Calculated properties

K2SrI4 in C2/m | HSE | calculated minimum direct band gap 4.721 eV
Au2BrI in P-421m, -1% strain applied along the [110] axis | evGW0@r2SCAN | calculated minimum direct band gap 2.640 eV
ZrRuTe in F-43m, +2.4% uniaxial strain along [111] | HSE | calculated minimum direct band gap 1.756 eV | strain-induced change in total energy 6.274 meV/atom | uniaxial tensile stress (negative in compression) 4.161 GPa
Al2SbBi in P-4m2 | LDA | calculated minimum direct band gap 0.673 eV
ZnScAlSe3Te in P1, keeping the ZnGaAlSe3Te lattice | evGW@r2SCAN | calculated minimum direct band gap 3.437 eV
Cu3AgCl4 in I-42m, -1.6% biaxial strain parallel to (001) | HSEsol | calculated minimum direct band gap 2.089 eV | strain-induced change in total energy 0.864 meV/atom | average of the two in-plane principal stresses (tension taken as positive) -0.419 GPa
Li2NbPO6 in R-3 | LDA | calculated minimum direct band gap 3.385 eV
CdInPS in R3m, -1.2% uniaxial strain along [0001] | LDA | calculated minimum direct band gap 0.517 eV
Rb2SnCl6 in P-3m1 | HSE | calculated minimum direct band gap 3.905 eV [experimental value: Rb2SnCl6 (Fm-3m): optical gap = 4.42 eV (powder, diffuse reflectance)]
SrPdH6 in R-3m, -2.25% strain applied along the [0001] axis | revPBE0 | calculated minimum direct band gap 4.190 eV
Al4SeS3 in Cm, keeping the Ga4SeS3 lattice | LDA | calculated minimum direct band gap 0.879 eV
InGa3Te3S in P3m1, -1% biaxial strain parallel to (0001) | rVV10 | calculated minimum direct band gap 0.308 eV
B5N3PAs in Imm2, [001]–[100] shear strain: +2.25% | HSE | calculated minimum direct band gap 1.198 eV | strain-induced change in total energy 3.375 meV/atom | stress in shear 5.848 GPa
AgZn2GaS4 in I-42m | DD-r2SCANH | calculated minimum direct band gap 3.181 eV
Zn2VN3 in Cmc21, keeping the Zn2TaN3 lattice | GGA-PBEsol | calculated minimum direct band gap 1.381 eV [experimental value: Zn2VN3 (alloy, P63mc): band gap = 2.15 eV (film, optical transmittance edge)]
Li3PTeSe3 in Cm | LDA | calculated minimum direct band gap 1.706 eV
BaCu2Te2 in I4/mmm | HSE | calculated minimum direct band gap 0.854 eV
Rb2AcYSe4 in P2/m | TPSSh | calculated minimum direct band gap 2.888 eV
hexagonal diamond Si in P63/mmc, +1% biaxial strain parallel to (11-20) | GW (G0W0@r2SCAN) | calculated minimum direct band gap 1.741 eV [experimental value: unstrained Si (Fd-3m): smallest direct gap = 3.4 eV (300 K)]
LaLuCu2O2S2 in P4mm | HSE | calculated minimum direct band gap 2.441 eV
CdZnSe2 in P63mc, on the lattice of HgZnSe2 | HSE | calculated minimum direct band gap 1.671 eV [experimental value: unstrained CdZnSe2 (alloy, F-43m): band gap = 2.1 eV (experimental value quoted from Adachi's 2009 compilation)]
cubic perovskite CsCdCl3 | HSE06@PBE | calculated minimum direct band gap 3.599 eV [experimental value: CsCdCl3 (P63/mmc): optical gap = 4.75 eV (optical absorption)]
Al6As5Sb in P-4m2 | HSE | calculated minimum direct band gap 1.730 eV
Mg4HgO5 in C2/m | GGA-PBEsol | calculated minimum direct band gap 1.987 eV
InAl2P2As in Imm2 | SCAN+rVV10 | calculated minimum direct band gap 1.472 eV
Ge3SnS2Se2 in Cmmm | r2SCAN+SOC (remark: doubtful: the gap is so narrow that the bands may be crossed or inverted) | calculated minimum direct band gap 0.081 eV
Sr2Ta2O7 in Cmcm, [100]–[001] shear strain: +2.25% | HSE | calculated minimum direct band gap 4.409 eV [experimental value: unstrained Sr2Ta2O7 (Cmcm): band gap = 4.6 eV]
SnSSe in I41md, +1% strain applied along the [110] axis | HSE | calculated minimum direct band gap 1.485 eV
Cd2ZnS3 in P63mc | HSE | calculated minimum direct band gap 2.353 eV
La6MoO12 in R-3, at 4 GPa | HSE | calculated minimum direct band gap 3.727 eV
KN3 in R-3m | QSGW | calculated minimum direct band gap 8.337 eV
TlLaSTe in R3m | HSE | calculated minimum direct band gap 2.840 eV